GeBiSbTe4 (R3m) | MS2 | theoretical bandgap energy: 0.52 eV; vs lab value: GeBiSbTe4 (trigonal, R-3m): band gap = 0.2 eV
Al1 As3 Ga4 P2 (No. 160), (11$\bar{2}$0) face, 7.9 Å film | HSE06 hybrid DFT | theoretical bandgap energy: 1.74 eV
Ge1 O4 Si1 (No. 65), (010) face, 6.1 Å film | HSE03 | theoretical bandgap energy: 4.09 eV
Co2 Fe1 Mn1 (No. 71), (010) face, 4.1 Å film | DFT (PBE) | theoretical bandgap energy: 0.00 eV
aluminium nitride, (10$\bar{1}$0) face, 10.8 Å film | PBEsol+D3(BJ) | theoretical bandgap energy: 2.69 eV; vs lab value: bulk AlN (wurtzite, P63mc): band gap = 6.28 eV (300 K)
ScBiO2S (Cmcm) | HSEsol | theoretical bandgap energy: 2.29 eV
half-Heusler LiCdAs (F-43m), (110) surface, 4.5 Å film | DFT (PBEsol) | theoretical bandgap energy: 1.04 eV
ferruccite (sodium borofluoride) (No. 63), (001) face, 13.8 Å film | HSE06@PBE | theoretical bandgap energy: 10.07 eV
Mg2 O3 Zn1 (No. 164), (10$\bar{1}$0) face, 7.8 Å film | HSE06 hybrid DFT | theoretical bandgap energy: 1.17 eV
Ge3 O8 Si1 (No. 5) | r2SCAN meta-GGA | theoretical bandgap energy: 4.48 eV
Ge1 Se1 Sn1 Te1 (No. 99), (110) face, 5.9 Å film | TPSS | theoretical bandgap energy: 0.89 eV
GaAl2Sb3 (Imm2), (010) surface, 6.6 Å film | HSE06@PBE | theoretical bandgap energy: 0.62 eV
elemental tantalum (No. 229), (110) face, 13.9 Å film | r2SCAN meta-GGA | theoretical bandgap energy: 0.00 eV; vs lab value: bulk Ta (Im-3m): band gap = 0 eV (a metal, no gap)
Al1 Cu2 In1 O4 (No. 164), (11$\bar{2}$0) face, 7.7 Å film | HSE06 hybrid DFT | theoretical bandgap energy: 1.54 eV
Al1 In1 Se3 (No. 9) | RPBE+D3 | theoretical bandgap energy: 1.21 eV
Li3Ga2 (R-3m), (0001) surface, 4.6 Å film | r2SCAN+D3(BJ) | theoretical bandgap energy: 0.00 eV
sodium bismuth tetrafluoride (No. 166) | DFT (PBE) | theoretical bandgap energy: 4.52 eV
KYF4 (R-3m), (11-20) surface, 7.9 Å film | DFT-LDA | theoretical bandgap energy: 6.76 eV
Ge1 O12 Si4 Sn1 (No. 21) | HSEsol | theoretical bandgap energy: 5.43 eV
titanium monosulphide, slab model of the (11$\bar{2}$0) surface, about 11 Å thick | DFT-LDA | theoretical bandgap energy: 0.00 eV
Al1 Ga1 P1 Sb1 (No. 160), (11$\bar{2}$0) face, 4.1 Å film | DFT (PBEsol) | theoretical bandgap energy: 1.64 eV
Ba1 Cl1 P1 Sn1 (No. 160) | optB88-vdW | theoretical bandgap energy: 1.15 eV
NaTl-type LiCd (Fd-3m), (111) surface, 7.8 Å film | WC | theoretical bandgap energy: 0.00 eV
molybdic anhydride (No. 191) | PBE0 | theoretical bandgap energy: 1.59 eV; vs lab value: MoO3 (Pnma): band gap = 2.9 eV